Task: estimate the r²SCAN+rVV10 result for LaAlS3 (C2/c, No. 15).
Answer: net magnetization 0.00 Bohr magnetons per atom

Task: estimate the DFT-r2SCAN result for TlF2 (P6_3mc, No. 186).
Answer: atomic volume 16.6 A^3/atom

Task: estimate the vdW-DF3-opt2 result for B2S3 (Cm).
Answer: atomic volume 23.4 A^3/atom
Experimentally, B2S3 (P21/c) has a volume of 20.04 Å³/atom (diffraction).

Task: estimate the QSGW with the vertex result for La3AuO4 (P4/mmm, No. 123).
Answer: Eg (QSGW with vertex corrections) 3.24 eV and lowest direct QP bandgap (QSGW incl. vertex correction) 3.62 eV

Task: estimate the DFT-r2SCAN result for Zr4Mn3Fe3Ni2 (P-6m2).
Answer: largest local moment 3.16 μ_B, μ_0M_s 0.86 T, spin polarization ratio at the Fermi energy (absolute value) 9 % and energy change from FM to the most stable non-FM ordering 4 meV per magnetic atom

Q: What does r²SCAN, harmonic give for MoO3 (I23)?
A: The lowest Γ-point optical phonon frequency (r2SCAN, negative if imaginary) is 76 cm⁻¹, the highest Γ-point phonon frequency without LO-TO splitting (r2SCAN) is 1004 cm⁻¹, the ω_min at cell-doubling q-points (r2SCAN, negative if imaginary) is 83 cm⁻¹, the phonon ω_min (r2SCAN, negative if imaginary, else 0) is 0 cm⁻¹, the phonon cutoff frequency from r2SCAN is 1027 cm⁻¹ and the ⟨ωph⟩ (r2SCAN) is 410 cm⁻¹.
As measured, MoO3 (alpha, orthorhombic layered, Pnma) has a highest zone-centre phonon of 992 cm⁻¹ (300 K, micro-Raman).

Q: What does DFT-r2SCAN give for LiZn2BS4 (Pmc2_1, No. 26)?
A: The atomic volume is 17.3 A^3/atom.

Task: estimate the DFT-r2SCAN result for NaLi7O4 (R-3m, No. 166).
Answer: theoretical minimum direct energy gap 3.12 eV

Task: estimate the r²SCAN+rVV10 result for BaPb6Bi (Fm-3m).
Answer: atomic volume 32.1 A^3/atom

Q: What does r²SCAN+rVV10 give for Mg9Sb2AsN3 (P-3m1)?
A: The atomic volume is 15.8 A^3/atom.

Q: What does DFT-r2SCAN give for TlTi6O4N4 (Pmmn)?
A: The density is 5.69 g/cm3, the energy relative to competing phases is 67 meV/atom, the cohesion energy is 6.35 eV per atom and the electronic density of states at the Fermi level N(EF) is 0.44 per eV per atom.

Task: estimate the DFT-r2SCAN result for KLiTa4Te3 (P4/mmm).
Answer: shear modulus 22 GPa and Young's modulus 55 GPa

Task: estimate the DFT-HSE06 result for MnZrN2 (Pnma).
Answer: heat of formation -1.20 eV per atom

Q: What does DFT-r2SCAN give for Mn5FeCr6N12 (P4/mmm)?
A: The net magnetization is 0.00 Bohr magnetons per atom.

Task: estimate the r²SCAN+rVV10 result for MnW18S35 (P3m1, No. 156).
Answer: compression modulus 63 GPa

Task: estimate the DFT-r2SCAN result for La11LuZn11GeSi12 (P-6m2, No. 187).
Answer: net magnetization 0.00 Bohr magnetons per atom